{"compound": "Ba2ScNbO6", "space_group": "Pmm2", "method": "MACE-MPA-0 (machine-learned potential)", "mean atomic volume [Å3/atom]": 14.7}
{"compound": "Y2Se2Te", "space_group": "I-4m2", "system": "at 6 GPa", "method": "GGA-PBEsol", "mean atomic volume [Å3/atom]": 29.7}
{"compound": "alpha-BiB3O6", "method": "PET-MAD-S 1.6 (machine-learned potential)", "remark": "doubtful: it relaxed to a cell whose proportions differ from the given one's by over 8%", "mean atomic volume [Å3/atom]": 11.3, "observed": "volume = 11.13 Å³/atom (diffraction)"}
{"compound": "Ge3Hf3N8", "space_group": "R-3m", "method": "GGA-PBEsol", "mean atomic volume [Å3/atom]": 11.6}